Calculated properties

We ran DFT-PBEsol on GaAl₃Sb₂As₂ [Cmm2] (+1.2% (001) biaxial strain) and found that its atomic volume is 26.2 Å3/atom.
When Zn₂CdTe₃ [P3m1] (P = 2 GPa) is calculated with SevenNet-l3i5 (machine-learned potential), the atomic volume is 30.4 Å3/atom.
We ran PET-OMat-S (machine-learned potential) on Cs2PdC2 [P-3m1] (at 1 GPa) and found that its atomic volume is 29.2 Å3/atom. In the lab, Cs2PdC2 (P-3m1) at ambient pressure shows a volume of 29.02 Å³/atom (diffraction).
We ran DFT-PBEsol on ZrCs₂Cl₃I₃ [R3m] and found that its atomic volume is 38.6 Å3/atom.
When Te-I is calculated with DFT (LDA), the atomic volume is 31.0 Å3/atom. In the lab, it shows a volume of 33.77 Å³/atom (diffraction).
We ran DFT-PBE on Ta₂Zr [I4/mmm] (+1.5% [001] uniaxial strain) and found that its atomic volume is 19.9 Å3/atom.
When B₂NSb [P-6m2] is calculated with r2SCAN+rVV10, the atomic volume is 15.6 Å3/atom.
We ran DFT-PBEsol on HfZrSr₂O₆ [I4/m] and found that its atomic volume is 13.6 Å3/atom.
When Ga₆In₆TeS₂Se₉ [P31m] (+3.6% (0001) biaxial strain) is calculated with PET-MAD-S 1.6+D3(BJ) (machine-learned potential), the atomic volume is 28.3 Å3/atom.
We ran DFT (LDA) on LiNaSe₂ [P-3m1] and found that its atomic volume is 20.9 Å3/atom.
We ran SevenNet-0 (machine-learned potential) on ZnAgMn₂ [P4/mmm] (remark: doubtful: it relaxed to a cell whose proportions differ from the given one's by over 8%) and found that its atomic volume is 15.1 Å3/atom.
We ran DFT-PBEsol on Hg₂Zn₂Se₃Te [Pm] and found that its atomic volume is 26.8 Å3/atom.
We ran PET-OMat-S+D3(BJ) (machine-learned potential) on ZrSSe [P3m1] and found that its atomic volume is 23.2 Å3/atom.
We ran SevenNet-l3i5 (machine-learned potential) on chalcopyrite CdSiAs₂ and found that its atomic volume is 24.8 Å3/atom.
We ran rev-vdW-DF2 on WO₃ [P4/nmm] and found that its atomic volume is 14.1 Å3/atom. As measured, it has a volume of 13.83 Å³/atom (diffraction).
We ran DFT-PBE on In₂PAs [R3m] and found that its atomic volume is 28.0 Å3/atom.